{"compound": "Tl2Cu2SnSe4", "space_group": "Fmm2", "method": "r²SCAN", "calculated smallest direct gap [eV]": 0.374}
{"compound": "ordered In0.25Al0.75Sb(010) surface", "space_group": "Cm", "system": "11.1 Å film", "method": "HSE06", "calculated smallest direct gap [eV]": 1.478}
{"compound": "PbSnSSe", "space_group": "Cm", "system": "(010) surface, 4.2 Å film", "method": "HSE06", "calculated smallest direct gap [eV]": 1.972}
{"compound": "AlInAsSb", "space_group": "Pmn2_1", "method": "PBEsol", "calculated smallest direct gap [eV]": 0.337}
{"compound": "BaAgSbSe3", "space_group": "P21/m", "system": "(010) surface, 10.6 Å film", "method": "HSE06", "calculated smallest direct gap [eV]": 1.608}
{"compound": "SnZrS4", "space_group": "P2_1/m", "system": "ultrathin sheet, 1 layer", "method": "HSE06+D3", "calculated smallest direct gap [eV]": 2.357}
{"compound": "BiSb3Se4Te2", "space_group": "Cm", "system": "ultrathin sheet, 2 layers", "method": "rVV10", "calculated smallest direct gap [eV]": 0.482}
{"compound": "GeSiO4", "space_group": "Cmmm", "system": "(010) surface, 6.1 Å film", "method": "HSE06", "calculated smallest direct gap [eV]": 4.627}
{"compound": "GaNa3I4(100) surface", "space_group": "I4/mmm", "system": "9.6 Å film", "method": "PBEsol", "calculated smallest direct gap [eV]": 2.269}
{"compound": "AsSeCl", "space_group": "P6_3mc", "method": "HISS", "calculated smallest direct gap [eV]": 2.023, "harmonic mean of the directional hole effective masses [m_0]": 0.826}
{"compound": "copper silver sulfide", "space_group": "Pnma", "experiment": "AgCuS (room-temperature orthorhombic (beta), Cmc21): band gap 1.25 eV (powder, 300 K, diffuse reflectance)", "method": "sX-LDA", "calculated smallest direct gap [eV]": 1.106}
{"compound": "rock-salt ZnO", "space_group": "Fm-3m", "system": "(110) surface, 6.0 Å film", "experiment": "bulk ZnO (wurtzite, P63mc): band gap 3.37 eV (bulk)", "method": "r²SCAN", "calculated smallest direct gap [eV]": 0.462}
{"compound": "AgRbS3", "system": "(001) slab, about 10 Å thick (on the ordered crystal's own axes), with O for the outermost S", "method": "HSE06", "calculated smallest direct gap [eV]": 2.358}
{"compound": "GeSi2O6(010) surface", "space_group": "C2/c", "system": "11.1 Å film", "method": "PBEsol", "calculated smallest direct gap [eV]": 2.918}
{"compound": "ordered Sc2S2.5Se0.5(010) surface", "space_group": "C2/m", "system": "5.5 Å film", "method": "PBEsol", "calculated smallest direct gap [eV]": 0.597}
{"compound": "RbO4I(001) surface", "space_group": "I4_1/a", "system": "6.5 Å film", "method": "HSEsol", "calculated smallest direct gap [eV]": 4.884}
{"compound": "scheelite scandium orthovanadate(101) surface", "system": "4.4 Å film", "experiment": "bulk ScVO4 (I41/amd): optical gap 3.49 eV (77 K, lowest band of the luminescence excitation spectrum)", "method": "HISS", "calculated smallest direct gap [eV]": 5.842}
{"compound": "ordered RbCl0.8I0.2(110) surface", "space_group": "C2/m", "system": "13.4 Å film", "method": "r²SCAN", "calculated smallest direct gap [eV]": 4.464}
{"compound": "SrLi2Se2(11-20) surface", "space_group": "P-3m1", "system": "12.9 Å film", "method": "HSE06", "calculated smallest direct gap [eV]": 3.615}
{"compound": "SnZnBa2(010) surface", "space_group": "P2_1/m", "system": "9.6 Å film", "method": "HSE06", "calculated smallest direct gap [eV]": 0.329}
{"compound": "CdSr2O3(10-10) surface", "space_group": "P-3m1", "system": "12.3 Å film", "method": "HSE06", "calculated smallest direct gap [eV]": 2.658}
{"compound": "ordered Mg0.4Zn0.6S", "space_group": "Imm2", "method": "HISS", "calculated smallest direct gap [eV]": 4.179}
{"compound": "Ga3N2P(100) surface", "space_group": "C2", "system": "15.2 Å film", "method": "r²SCAN", "calculated smallest direct gap [eV]": 1.484}
{"compound": "PtSnO4(110) surface", "space_group": "I4_1md", "system": "6.9 Å film", "method": "HSE06", "calculated smallest direct gap [eV]": 1.575}